- iron cobalt boride FeCoB (Ima2), (001) in-plane biaxial strain of +1.5%: PET-OMat-S (machine-learned potential) atomic volume 9.0 Å3/atom
- MnFePt2 (I-4m2): r2SCAN+rVV10 density of states N(E) averaged over approximately EF ± 0.2 eV 0.485 states/eV per atom, ⟨vF⟩ 4.461 10⁵ m/s, near-EF spin polarization 40.95 %, max. atomic spin moment ms 3.923 Bohr magnetons
- Ga2S2Te (I4_1md): PET-MAD-S 1.6 (machine-learned potential) formation enthalpy -0.73 eV per atom
- 4H-GeC (P63mc), -2% biaxial strain in the (0001) plane: LDA+SOC hole conductivity effective mass (directional harmonic mean) 0.470 mₑ
- intermetallic Ni2Co3AgAl6 (P-3m1): revPBE computed bandgap energy 0.00 eV
- Ge3Si (P-4m2), -1.5% uniaxial strain along [100]: GGA-PBE (remark: doubtful: the gap is so narrow that the bands may be crossed or inverted) computed bandgap energy 0.02 eV
- zinc thallium gallium oxide ZnTlGaO4 (R3m): vdW-DF-cx me* 0.11 mₑ
- NbZrO4 (P-4m2): WC (remark: doubtful: it includes the strain energy of another functional's geometry) formation enthalpy -2.95 eV per atom
- CoSi2 (cobalt disilicide) (P4/mmm): GGA-PBEsol (remark: without LO-TO splitting) ω_max(Γ) 520 cm^-1
- NbN (niobium nitride) (Fm-3m): revPBE atomic volume 10.8 Å3/atom; vs expt.: volume 10.47 Å³/atom (diffraction)
- Ga3AlP2As2 (Pm), +0.8% biaxial strain in the (001) plane: HSE06@PBE computed direct gap Eg,dir 1.835 eV
- zirconium titanium silicide ZrTiSi4 (Amm2): SevenNet-0 (machine-learned potential) formation enthalpy -0.61 eV per atom
- strontium tin oxide SrSnO2 (Cmc2_1): rVV10 ρ_calc 5.637 g cm⁻³, average nearest-neighbor distance 2.240 angstrom, lattice parameter along the a axis 5.061 angstrom, b 5.218 angstrom, cell parameter along the c axis 10.63 angstrom, mean distance d_avg of the 4 nearest atoms from the Sr site 2.579 angstrom
- hafnium titanium chromium nitride Hf2TiCrN4 (P2/m): GGA-PBE formation enthalpy -1.32 eV per atom
- hexagonal perovskite cesium magnesium chloride, (0001) in-plane biaxial strain of -3%: HSE computed bandgap energy 6.65 eV; vs expt.: unstrained CsMgCl3 (P63/mmc): band gap 8.5 eV
- CdZn2S2Te (P3m1), (11-20) in-plane biaxial strain of +0.5%: GGA-PBEsol lattice parameter along the a axis 4.054 angstrom, cell parameter along the c axis 20.24 angstrom, ρ_calc 5.037 g cm⁻³, average nearest-neighbor distance 2.434 angstrom, distance from cadmium to the closest atom in its first coordination shell 2.510 angstrom, maximum first-shell bond length around cadmium 2.757 angstrom
- B20 MnSi (P213), -1.5% biaxial strain in the (001) plane: PET-OMat-S (machine-learned potential) atomic volume 11.3 Å3/atom; vs expt.: unstrained MnSi (P213): volume 11.84 Å³/atom (diffraction)
- LiPbH3 (Pm-3m): GGA-PBE density of states N(E) averaged over approximately EF ± 0.2 eV 0.091 states/eV per atom, Hill-averaged shear modulus GH 31.14 GPa, Young's modulus (Voigt–Reuss–Hill average) 76.08 GPa, elastic stiffness coefficient c11 82.50 GPa, elastic stiffness coefficient c12 27.06 GPa, elastic stiffness coefficient c44 33.65 GPa
- ZnGeN2 (zinc germanium nitride) (R3m), (0001) in-plane biaxial strain of -1.6%: GGA-PBEsol atomic volume 11.3 Å3/atom; vs expt.: unstrained ZnGeN2 (Pna21): volume 11.40 Å³/atom (diffraction)
- HfPtSSe3 (P3m1): GGA-PBEsol computed bandgap energy 0.00 eV
- MgGaB2C2 (Pmm2), on the lattice of MgAlB2C2: LDA density of states N(E) averaged over approximately EF ± 0.2 eV 0.175 states/eV per atom
- ZnSiO3 (zinc metasilicate) (Cm), ε_[001] = +2%, uniaxial: GGA-PBEsol (remark: doubtful) hole conductivity effective mass (directional harmonic mean) 1.449 mₑ
- Li8TiO6 (R-3): GGA-PBEsol atomic volume 8.2 Å3/atom
- titanium dioxide-II (Pbcn), (100) in-plane biaxial strain of +2%: rigid-ion Morse (force field) atomic volume 10.7 Å3/atom; vs expt.: unstrained TiO2 (P42/mnm): volume 10.39 Å³/atom (diffraction)
- SrTmMnO4 (Pbcn): PBE+U atomic volume 13.0 Å3/atom
- BaSrTe2O6 (Pm), +3% biaxial strain in the (001) plane: LDA energy relative to the unstrained structure 9.861 meV per atom, mean in-plane stress σ∥ (positive = tensile) 3.162 GPa
- niobium titanium oxide NbTi3O8 (C222), +4.5% [100]/[010] shear strain: GGA-PBE (remark: doubtful) density of states N(E) averaged over approximately EF ± 0.4 eV 0.348 states/eV per atom, near-EF spin polarization 27.01 %
- wurtzite gallium phosphide (P6_3mc), ε_[11-20] = +1.6%, uniaxial: r2SCAN+D4 atomic volume 20.2 Å3/atom; vs expt.: unstrained GaP (F-43m): volume 20.24 Å³/atom (diffraction)
- Cd4SSeTe2 (Pm): revPBE+D3(BJ) computed bandgap energy 0.24 eV
- LiCrNbO4 (Imma): LDA atomic volume 10.2 Å3/atom
- InGaAl4N6 (P3m1), +1.5% biaxial strain in the (0001) plane, other dimensions held: PET-OMat-S (machine-learned potential) energy relative to the unstrained structure 6.751 meV per atom, mean in-plane stress σ∥ (positive = tensile) 5.975 GPa
- AlWN2 (Imm2): AM05 atomic volume 9.5 Å3/atom